With DFT-r2SCAN, we obtain for Sc2Ti2O7 (No. 12) (uniaxial [100] strain of -0.75%) (remark: doubtful) a hole eff. mass (directional harmonic avg.) of 1.336 mₑ.

With DFT-PBEsol, we obtain for Li2CoGeO4 (P2/m) (+1% uniaxial strain along [010]) a largest Ge–ligand distance in the first coordination shell of 1.967 Å and an avg. transverse strain ε_T of -0.238 %.

With PET-OMat-S (machine-learned potential), we obtain for PtCdC2 (P4/nmm) (at 10 GPa) (remark: doubtful: it relaxed to a cell whose proportions differ from the given one's by over 8%) a volume of 13 A^3/atom.

With DFT-PBE, we obtain for Ge3Si3N8 (Imm2) a volume of 9 A^3/atom.

Calculations on ordered Ge0.125Si0.875 (No. 156) with WC yield an E_f of 0.0 eV/atom.

Calculations on BaIn2 (No. 129) (uniaxial [110] strain of -3%) with PBE+D3 (remark: doubtful) yield a strain energy E_s of 3.229 meV atom⁻¹.

With PBE+D3(BJ), we obtain for Mg7PbSe6Te2 (No. 38) (uniaxial [001] strain of +2.4%) a hole eff. mass (directional harmonic avg.) of 2.156 mₑ, a strain energy E_s of 1.003 meV atom⁻¹ and a uniaxial stress (tension positive) of 0.463 GPa.

Experimentally, unstrained TiO2 (I41/amd) has a volume of 12.01 Å³/atom (diffraction). Calculations on anatase titania (No. 141) (uniaxial [001] strain of +1.2%) with Buckingham (force field) yield a volume of 11 A^3/atom.

With DFT-r2SCAN, we obtain for PdRuCo8 (No. 10) (-3% biaxial (010) strain at constant perpendicular cell length) a density of states within about 0.2 eV of the Fermi energy of 0.811 states/eV per atom, an electron spin polarization in an energy window around E_F of -56.92 % and a highest spin magnetic moment among all atomic sites of 1.974 Bohr magnetons.

Calculations on lithium bismuthate (No. 161) with DFT-PBEsol yield a hole eff. mass (directional harmonic avg.) of 1.972 mₑ, a polycrystalline shear modulus in the Voigt-Reuss-Hill approximation of 66.57 GPa, an aggregate Young's modulus Y (VRH) of 162.5 GPa, a C11 of 177.7 GPa and a C12 of 47.35 GPa.

With mBJ, we obtain for YLaTaNbO8 (No. 3) a hole eff. mass (directional harmonic avg.) of 2.610 mₑ.

Calculations on PtCu3 (Pm-3m) with DFT-PBE yield a volume of 13 A^3/atom.

Calculations on AlTaN2O (No. 12) (+2.4% isotropic strain within the (001) plane) with DFT-PBEsol yield a computed minimum vertical band gap of 1.365 eV.

Calculations on ordered HfMo0.5W0.5Si4 (No. 21) with MACE-MPA-0 (machine-learned potential) yield a lowest Γ-point phonon frequency excluding acoustic modes (imaginary reported as negative) of 69.99 cm⁻¹.

Calculations on luzonite-type In0.25Ga0.75As with GFN1-xTB (tight binding) yield a volume of 24 A^3/atom.

Calculations on InAlN2 (P3m1) with DFT-PBEsol yield an average electron effective mass of 0.14 mₑ.

Calculations on GeSi2 (No. 156) (uniaxial [0001] strain of +2%) with PW91 yield a hole eff. mass (directional harmonic avg.) of 0.156 mₑ, a strain energy E_s of 4.236 meV atom⁻¹ and a uniaxial stress (tension positive) of 3.163 GPa.

Experiment gives GeO2 (rutile, P42/mnm) a band gap of 4.68 eV. Calculations on β-quartz germania with HSE06@PBE yield a computed minimum vertical band gap of 4.927 eV.

With DFT-PBEsol, we obtain for YRu2Si2 (No. 139) a density of states within about 0.2 eV of the Fermi energy of 0.510 states/eV per atom.

With DFT-r2SCAN, we obtain for Sr2CuFeF9 (No. 4) a highest spin magnetic moment among all atomic sites of 4.260 Bohr magnetons.

Calculations on PtPdSnSi (No. 26) with PET-OMat-S (machine-learned potential) (remark: without LO-TO splitting) yield a highest-frequency Γ mode without LO–TO splitting of 353 cm⁻¹.

Calculations on cubic perovskite lead hafnate with DFT-PBEsol (remark: without LO-TO splitting) yield a highest-frequency Γ mode without LO–TO splitting of 580 cm⁻¹.

With DFT-r2SCAN, we obtain for L12 Fe3Ga (No. 221) a net magnetization of 1.8 Bohr magnetons per atom.

Calculations on TaMo3SeTe7 (P3m1) with rev-vdW-DF2 yield an E_f of -0.3 eV/atom.